First-principles data

According to DFT (PBE), the tantalum niobium nitride TaNb₅N₆ [No. 25] (-1% uniaxial strain along [100]) has a first-shell Ta bond distance (max.) of 2.226 Å and a mean ε_trans of 0.199 %. At the DFT (PBE) level, the lanthanum iron phosphide LaFe₂P₂ [No. 139] (+1.6% biaxial strain in the (001) plane, other dimensions held) shows a near-Fermi-level density of states (DOS, window half-width ≈ 0.2 eV) of 0.720 states/eV per atom and a mean in-plane normal stress in the tension-positive convention of 5.298 GPa. According to DFT (PBE), the cesium bismuth niobium chloride Cs₄BiNbCl₁₂ [No. 166] has a volume per atom of 37.3 Å^3/atom. According to r2SCAN meta-GGA, the sodium vanadium oxide NaVO₂ [No. 12] (remark: doubtful: it includes the strain energy of another functional's geometry) has an enthalpy of formation of -2.43 eV/atom. According to PBE+D3(BJ), trigonal Te [P3121] (+1.5% biaxial strain in the (10-10) plane, other dimensions held) has a lowest zone-center optical phonon frequency (negative if imaginary) of 78.43 cm^-1. Experiment gives ZnO (P63mc) a volume of 11.90 Å³/atom (293 K, diffraction). According to AM05, body-centered tetragonal ZnO has a volume per atom of 12.4 Å^3/atom. According to PBE+U, SrCrSiO₅ [No. 15] has a volume per atom of 12.2 Å^3/atom. At the r2SCAN meta-GGA level, ordered ZnS₀.₅Se₀.₅ [No. 156] (+1% biaxial strain in the (0001) plane) (remark: without LO-TO splitting) shows a top zone-centre optical mode of 299 cm^-1. As measured, SnO2 (P42/mnm) has a volume of 11.92 Å³/atom (diffraction). According to DFT (PBE), rutile SnO₂ has a volume per atom of 12.5 Å^3/atom. At the PET-OMAD-S (machine-learned potential) level, β-Cu2HgI4 [I-42m] shows an enthalpy of formation of -0.35 eV/atom. At the revPBE+D3(BJ) level, LiAgGeS₃ [No. 4] shows a calculated lowest direct bandgap of 1.808 eV. According to DFT-LDA, TlSbSeTe [No. 25] has a near-Fermi-level density of states (DOS, window half-width ≈ 0.4 eV) of 0.505 states/eV per atom. According to DFT (PBE), the zirconium platinum selenide ZrPt₂Se₆ [No. 164] (on the lattice of TiPt2Se6) has a near-Fermi-level density of states (DOS, window half-width ≈ 0.2 eV) of 0.160 states/eV per atom. At the LAK level, CsH₂PO₄ [No. 11] (remark: doubtful) shows a mh* (harmonic average over directions) of 5.434 m_e. At the optB88-vdW level, HfPtS4 [P2/m] (-1.2% biaxial strain in the (100) plane) shows an energy relative to the unstrained structure of 2.813 meV/atom and a mean in-plane normal stress in the tension-positive convention of -1.813 GPa. According to DFT (PBEsol), zinc-blende SiGe [F-43m] has a bulk modulus of 82 GPa. Measurements on CaHg (Pm-3m) find a formation enthalpy of -114 kJ/mol (298 K, Knudsen effusion mass spectrometry). According to PET-OMAD-S (machine-learned potential), CsCl-type CaHg [No. 221] has an enthalpy of formation of -0.62 eV/atom. As measured, BiTaO4 (Pnna) has a volume of 13.72 Å³/atom (diffraction). According to MACE-MPA-0 (machine-learned potential), the bismuth tantalum oxide BiTaO₄ [No. 115] has a volume per atom of 12.5 Å^3/atom. According to HSE06 hybrid DFT, a free-standing 2D crystal of BiSb₃Te₆ has an ionization potential (IP) of 5.44 eV. At the PBE0@PBE level, Ta₃NbSe₁₆I₂ [No. 22] (remark: doubtful: the step to a band edge, which was taken from another method's bands, may not hold here) shows a calculated lowest direct bandgap of 0.897 eV. According to DFT (PBEsol), TiSi3O8 [C2] has a density ρ of 2.088 g/cm³, an avg. NN distance rNN of 1.637 Å, a lattice parameter b of 7.575 Å and an interaxial angle β in the conventional cell of 90.00 deg. According to PET-OMAD-S (machine-learned potential), the yttrium gallium nitride YGaN₂ [No. 156] has a bulk modulus of 127 GPa. According to optB88-vdW, ReSeTe [No. 6] has a volume per atom of 24.0 Å^3/atom. According to DFT (PBEsol), RuPtCu2Al8 [C2] (-0.5% biaxial strain in the (001) plane) has a calculated energy gap of 0.00 eV. According to DFT (PBE), TaRuCoAl intermetallic [No. 99] has a volume per atom of 14.1 Å^3/atom. In experiments on InN (P63mc), the C12 is 104 GPa (298 K). In experiments on InN (P63mc), the C11 is 225 GPa (film, grazing-incidence inelastic x-ray scattering), the C13 is 108 GPa (film, grazing-incidence inelastic x-ray scattering) and the C33 is 265 GPa (film, grazing-incidence inelastic x-ray scattering). At the DFT (PBEsol) level, wurtzite InN [P63mc] shows a G_Hill of 53.32 GPa, a Hill Young's modulus EH of 141.3 GPa, a C11 of 213.2 GPa, a C12 of 107.2 GPa, a C13 of 88.02 GPa and a C33 of 222.4 GPa. When Nd2NiO4 (I4/mmm) is measured, the volume is 12.96 Å³/atom (diffraction). At the DFT (PBEsol) level, Nd2NiO4 [I4/mmm] shows a volume per atom of 12.4 Å^3/atom. According to DFT (PBEsol), NaMg₁₄V intermetallic [No. 187] (+1.6% biaxial strain in the (0001) plane) has a magnetic moment per atom of 0.20 Bohr magnetons per atom. At the rVV10 level, FeCoPtNi intermetallic [No. 47] (+1.5% biaxial strain in the (001) plane) shows a calculated energy gap of 0.00 eV. According to DFT-LDA, ordered In₀.₅Ga₀.₅S [No. 187] (+1.5% biaxial strain in the (0001) plane) has a volume per atom of 23.3 Å^3/atom. At the DFT-LDA level, SnSb [P6/mmm] (at 6 GPa) shows a near-Fermi-level density of states (DOS, window half-width ≈ 0.2 eV) of 0.458 states/eV per atom and a mean carrier speed at the Fermi energy of 14.58 10⁵ m/s. According to r2SCAN meta-GGA, As₃Ga₃N₄Sb₂ [No. 156] has a near-Fermi-level density of states (DOS, window half-width ≈ 0.4 eV) of 0.314 states/eV per atom.